First-principles data

Within HSE06+D3, GeI3 (R-3) (+3% biaxial (10-10) strain at constant perpendicular cell length) is found to have a mean distance to the nearest neighbour of 2.503 Å, a shortest distance from I to its first shell of neighbours of 2.512 Å and a longest distance from I to its first shell of neighbours of 2.515 Å.
Within DFT-LDA, CrB-type MnB (biaxially strained by +0.8% in the (010) plane) (remark: doubtful: the pseudopotential, basis or grid may have caused an error) is found to have a net magnetic moment of 0.90 μB/atom. Measurements on unstrained MnB (Cmcm) find a saturation moment per atom of 0.77 μB (10 K, vibrating-sample magnetometry).
Within HSE06 hybrid DFT, BaMgIn3 (I-4m2) (ε_[100] = +1.5%, uniaxial) is found to have a density of states within about 0.2 eV of the Fermi level of 0.273 states/eV per atom.
Within TASK, C17H22B10 (P-1) (at 2 GPa) (remark: doubtful) is found to have a mean electron effective mass of 4.13 m_e.
RaCr2Bi2 (I4/mmm) (1.5 GPa) was studied in TM, where its net magnetic moment equals 0.00 μB/atom.
CdGeP2 chalcopyrite was studied in r2SCAN meta-GGA, where its volume equals 22.5 Å³/atom. In experiments on it, the volume is 22.15 Å³/atom (diffraction).
Within DFT-LDA, a sheet of Al2Si2P3Br3 is found to have a computed smallest direct gap of 2.350 eV.
PtNi2CuCo4 (P4mm) was studied in MACE-MPA-0 (machine-learned potential), where its shear modulus (Hill average) equals 101.8 GPa, its Young's modulus (Hill average) equals 260.7 GPa, its elastic constant C11 equals 363.5 GPa, its elastic constant C12 equals 84.17 GPa, its elastic constant C13 equals 157.4 GPa and its elastic constant C33 equals 260.6 GPa.
Within HISS, WAs2 (C2/m) is found to have a density of states within about 0.2 eV of the Fermi level of 0.292 states/eV per atom.
Within HSE06 hybrid DFT, Au2Ag6Bi (Immm) is found to have a formation energy of 0.01 eV/atom.
RuCo2Ni2Si10 (R3m) (+2.4% uniaxial strain along [0001]) was studied in DFT (PBEsol), where its density of states within about 0.4 eV of the Fermi level equals 0.269 states/eV per atom, its energy relative to the unstrained cell equals 5.339 meV/atom and its uniaxial stress, positive in tension equals 5.667 GPa.
Within HSE06 hybrid DFT, Sc3Al2Ga2N7 (R3m) is found to have a formation energy of -1.27 eV/atom.
SrRhAs (P213) was studied in WC, where its formation energy equals -0.89 eV/atom.
Mn3GaVSe8 (R3m) was studied in MACE-MPA-0 (machine-learned potential) (remark: without LO-TO splitting), where its highest zone-center phonon frequency equals 259 cm-1.
V5Co6Si (Cmmm) was studied in DFT (PBEsol), where its net magnetic moment equals 0.85 μB/atom.
CoSe (P42/mmc) was studied in HSE06 hybrid DFT, where its density of states within about 0.2 eV of the Fermi level equals 0.569 states/eV per atom and its mean Fermi velocity equals 4.414 10⁵ m/s.
CaAl2Te4 (I422) was studied in AM05, where its hole mass (harmonic mean over directions) equals 0.486 m_e.
Ni2AgCu5 (C2/m) (biaxially strained by -2% in the (010) plane) was studied in DFT (PBEsol) (remark: doubtful), where its energy relative to the unstrained cell equals 8.033 meV/atom.
Within DFT (PBEsol), Ni8Al2P (Immm) is found to have a volume of 11.1 Å³/atom.
Within r2SCAN meta-GGA, Pb3MgSe4 (R-3m) (ε_[1-100] = +0.75%, uniaxial) is found to have a hole mass (harmonic mean over directions) of 0.177 m_e, an energy relative to the unstrained cell of 0.259 meV/atom and a uniaxial stress, positive in tension of 0.430 GPa.
InTe (Fm-3m) (ε_[111] = -1.2%, uniaxial) was studied in r2SCAN meta-GGA, where its volume equals 30.1 Å³/atom. When unstrained InTe (Fm-3m) is measured, the volume is 29.22 Å³/atom (diffraction).
YPdGa (P-62m) was studied in PET-MAD-S 1.6 (machine-learned potential), where its shear modulus (Hill average) equals 32.03 GPa, its Young's modulus (Hill average) equals 86.03 GPa, its elastic constant C11 equals 128.5 GPa, its elastic constant C12 equals 61.41 GPa, its elastic constant C13 equals 83.48 GPa and its elastic constant C33 equals 109.1 GPa.
Ni3Sn (P63/mmc) (at 2 GPa) was studied in DFT (PBEsol), where its density of states within about 0.2 eV of the Fermi level equals 0.577 states/eV per atom.
CaCuO2 (Cmmm) (biaxially strained by +1.5% in the (010) plane) was studied in HISS (remark: doubtful), where its computed band gap equals 0.20 eV. In the lab, unstrained CaCuO2 (P4/mmm) shows a band gap of 1.5 eV.
Li9BiSb2 (Immm) was studied in DFT-LDA, where its hole mass (harmonic mean over directions) equals 0.256 m_e.
Al7P6Sb (Cm) (0.5 GPa) was studied in HSE06 hybrid DFT, where its computed smallest direct gap equals 1.189 eV.
Within MACE-MPA-0 (machine-learned potential), Sr2Pd4As3Pb (P-4m2) (-2.25% biaxial (110) strain at constant perpendicular cell length) is found to have an energy relative to the unstrained cell of 11.56 meV/atom and a mean in-plane stress, positive in tension of -4.058 GPa.
Within DFT (PBEsol), Fe6Si (R-3m) is found to have a volume of 10.7 Å³/atom.
MoCo3 (R-3m) was studied in r2SCAN meta-GGA, where its density of states within about 0.4 eV of the Fermi level equals 0.722 states/eV per atom, its spin polarisation near the Fermi level equals 0.27 % and its largest spin moment on one atom equals 0.892 μB.
Within r2SCAN+D3(BJ), Sn5S4Se6 (P3m1) is found to have a lattice constant a of 3.759 Å, a lattice constant c of 30.55 Å, a density of 5.310 g/cm³ and a mean distance to the nearest neighbour of 2.644 Å.
Within r2SCAN meta-GGA, Bi3As5Te6 (Pm) (biaxially strained by +2% in the (001) plane) is found to have a lattice constant a of 7.366 Å, a lattice constant b of 4.267 Å, a lattice constant c of 14.01 Å, a density of 6.798 g/cm³, a mean distance to the nearest neighbour of 2.788 Å and a shortest distance from Bi to its first shell of neighbours of 2.807 Å.
Within r2SCAN+rVV10, FeBr3 (R-3) is found to have a volume of 27.1 Å³/atom.